Computed values

We ran DFT (LDA) on GaAl2As2Bi (P3m1) and found that its V/N is 25.0 Å^3/atom.

When Al4Sb3As (Amm2) is calculated with PBE+D2 (remark: doubtful: it includes the strain energy of another functional's geometry), the heat of formation is -0.17 eV/atom.

We ran DFT-PBE on SnGeO4 (Cmmm) (+2.25% [100]/[001] shear strain) (remark: without LO-TO splitting) and found that its highest phonon wavenumber at q = 0 (without LO–TO splitting) is 727 cm-1.

We ran DFT-PBEsol on VMoN2 (P-6m2) (remark: without LO-TO splitting) and found that its highest phonon wavenumber at q = 0 (without LO–TO splitting) is 640 cm-1.

When Zn2In2O5 (P6_3/mmc) (biaxially strained by +3% in the (0001) plane, cell otherwise fixed) is calculated with PBEsol+D3, the strain energy Es is 25.38 meV/atom and the mean biaxial stress (tension positive) is 9.766 GPa.

When ScTaN2F2 (P-4m2) (on the lattice of YTaN2F2) is calculated with DFT-PBE, the lowest ω_opt(Γ) (< 0 if imaginary) is -47.10 cm-1.

When B5N2P3 (Imm2) (+2% (010) biaxial strain) is calculated with DFT-PBE, the a is 3.031 Å, the b-axis lattice constant is 14.72 Å, the lattice parameter c is 4.302 Å, the ρ is 3.027 g/cm^3, the average nearest-neighbor distance is 1.739 Å and the shortest B–X distance (X in the first shell) is 1.595 Å.

We ran DFT-r2SCAN on NbWTi2O8 (Pm) (-0.5% (001) biaxial strain) and found that its a is 4.740 Å, its b-axis lattice constant is 2.885 Å, its lattice parameter c is 9.580 Å, its ρ is 6.344 g/cm^3, its average nearest-neighbor distance is 1.948 Å and its shortest W–X distance (X in the first shell) is 1.930 Å.

When Al4Ga2PNAs4 (C222) is calculated with SevenNet-0 (machine-learned potential), the lowest ω_opt(Γ) (< 0 if imaginary) is 68.79 cm-1.

We ran PET-OMat-S+D3(BJ) (machine-learned potential) on Ga4Te2SeS (P3m1) and found that its elastic constant C44 is 7.99 GPa and its Poisson's ratio from the Hill-averaged bulk and shear moduli is 0.260.

When PtNiGeSi (Pm) is calculated with PET-OMat-S (machine-learned potential), the heat of formation is -0.47 eV/atom.

We ran DFT-PBEsol on Na2S (Pnma) (remark: doubtful: it includes the strain energy of another functional's geometry) and found that its relative energy E_rel (reference: Fm-3m structure) is 29.44 meV/atom.

When SnGeSi4O12 (C2) (+1% biaxial strain in the (001) plane) is calculated with rigid-ion Morse (force field), the V/N is 14.5 Å^3/atom.

When Sc2GeHfO6 (R-3) (at 3 GPa) is calculated with DFT-r2SCAN, the mh* (harmonic average over directions) is 1.237 m0.

When Sc4GaN5 (R-3m) is calculated with DFT-PBE (remark: doubtful: it includes the strain energy of another functional's geometry), the heat of formation is -1.58 eV/atom.

We ran DFT-r2SCAN on Pb4C3Ge (Amm2) (-2% (010) biaxial strain) and found that its a is 3.796 Å, its b-axis lattice constant is 8.110 Å, its lattice parameter c is 11.12 Å, its ρ is 9.093 g/cm^3, its average nearest-neighbor distance is 2.350 Å and its shortest C–X distance (X in the first shell) is 2.287 Å.

We ran DFT-PBEsol on Cu2GaAlO4 (C2/m) and found that its average electron effective mass is 0.51 m0.

We ran DFT-PBE on Cu2InAlO4 (P-3m1) and found that its V/N is 12.2 Å^3/atom.

We ran DFT-PBEsol on AgCoO2 (R-3m) (uniaxial [0001] strain of +0.75%) and found that its strain energy Es is 0.549 meV/atom and its uniaxial stress (+ tensile, − compressive) is 2.204 GPa.

We ran PBE+D3(BJ) on InSbTe3 (P-1) and found that its near-Fermi-level density of states (DOS, window half-width ≈ 0.4 eV) is 0.286 states/eV per atom.

When CoNb3S6 (P6_322) (+3% (0001) biaxial strain) is calculated with DFT-PBEsol, the relative change in the (0001) interplanar spacing is -1.611 %.

We ran MACE-MPA-0 (machine-learned potential) on Ag5CuSn2 (Pmm2) (uniaxial [100] strain of -1.5%) and found that its V/N is 18.6 Å^3/atom.

We ran DFT-r2SCAN on WC (P63mc) and found that its V/N is 12.7 Å^3/atom. When WC (P-6m2) is measured, the volume is 10.32 Å³/atom (diffraction).

When W3SnC (Pm-3m) is calculated with DFT-PBEsol, the V/N is 14.7 Å^3/atom.

When CdZn6O7 (Imm2) (biaxially strained by +2.4% in the (010) plane, cell otherwise fixed) is calculated with MACE-MPA-0 (machine-learned potential), the strain energy Es is 11.86 meV/atom and the mean biaxial stress (tension positive) is 5.820 GPa.

When SnGeSi6 (R3m) (biaxially strained by +3.6% in the (0001) plane, cell otherwise fixed) is calculated with SevenNet-0 (machine-learned potential) (remark: without LO-TO splitting), the highest phonon wavenumber at q = 0 (without LO–TO splitting) is 394 cm-1.

We ran DFT-PBEsol on In3Ga2Sb5 (Cm) (+2.4% uniaxial strain along [100]) and found that its V/N is 32.6 Å^3/atom.

We ran DFT-PBEsol on ZrMoSe2Te2 (Cm) (uniaxial [001] strain of -1%) and found that its theoretical band gap is 0.00 eV.

We ran rev-vdW-DF2 on W4S7Se (P3m1) (-1% uniaxial strain along [11-20]) and found that its mean lateral strain ε_lat is 0.182 %.

When SnPbZrTiO6 (Imm2) (-1.2% (001) biaxial strain) is calculated with DFT-r2SCAN, the largest O–ligand distance in the first coordination shell is 2.088 Å and the relative change in the (001) interplanar spacing is 3.165 %.

We ran DFT-r2SCAN on Ru2CoNi2Si10 (R3m) (at 4 GPa) and found that its theoretical band gap is 0.00 eV.

We ran DFT-PBEsol on AlNO4 (I-4) and found that its bulk elastic modulus is 51 GPa.